Computed values

Measurements on K2S (Fm-3m) find a volume of 33.65 Å³/atom (diffraction).
Q: What does PBEsol give for antifluorite K2S?
A: The volume per atom is 33 A^3/atom.

Q: What does GW (G0W0@PBE) give for antifluorite Li2S (Fm-3m, #225) (-1.2% biaxial strain parallel to (111))?
A: The calculated minimum direct energy gap is 6.141 eV.

Task: estimate the PET-OMAD-S (machine-learned potential) result for tetragonal hafnium ruthenium palladium silicide HfRuPdSi2 (I-4m2, #119).
Answer: K_0 188 GPa

Q: What does PET-OMAD-S (machine-learned potential) give for FeSi-type CoSi (at p = 3 GPa)?
A: The volume per atom is 10 A^3/atom.